First-principles data

1. YbAgSi (space group No. 189): r2SCAN ΔEf -0.48 eV/atom
2. Nd2Hf2O7 (space group Fd-3m): HSE06 (remark: 4f levels left out) computed energy gap 5.51 eV [experimental value: band gap = 5.0 eV (single crystal, ultraviolet absorption)]
3. Al2BiAs (space group No. 122): r2SCAN+rVV10 density 5.23 g/cm³, crystal binding energy relative to isolated atoms 3.53 eV/atom
4. ordered AlSb0.5As0.5 (space group No. 115): r2SCAN+rVV10 κL along the highest-κ direction at 300 K (r2SCAN, BTE) 54.32 W/mK
5. skutterudite Sn3Ir2Te3, (3-1-24)-oriented surface: r2SCAN surface energy 0.98 J/m^2
6. IrCuAl2 (space group No. 225): r2SCAN line resistivity at 8 nm linewidth and 300 K (square cross-section, r2SCAN) 25.5 μΩ cm
7. Mg2GeO4 (space group No. 227): r2SCAN+rVV10 r2SCAN-BTE κl ∥ a at 300 K 37.02 W/mK, BTE-calculated b-direction phonon thermal conductivity κph at 300 K in r2SCAN 37.02 W/mK, c-axis κ_lat at 300 K from first-principles Boltzmann transport (r²SCAN) 37.02 W/mK, κ-weighted median phonon MFP (r2SCAN, BTE, 300 K) 125.7 nm, average lattice thermal conductivity κL at 300 K without isotope scattering (Boltzmann transport equation, r2SCAN) 38.78 W/mK, τ_4ph⁻¹/τ_tot⁻¹ for heat-carrying modes (r2SCAN-BTE, T = 300 K) 2.4 %
8. CuGaO3 (space group C2/m): Meep, on r2SCAN+U with the gap of HSE06 wire grid polariser extinction ratio (ER) at 365 nm 17.1 dB, WGP transmittance T at λ = 365 nm 70 %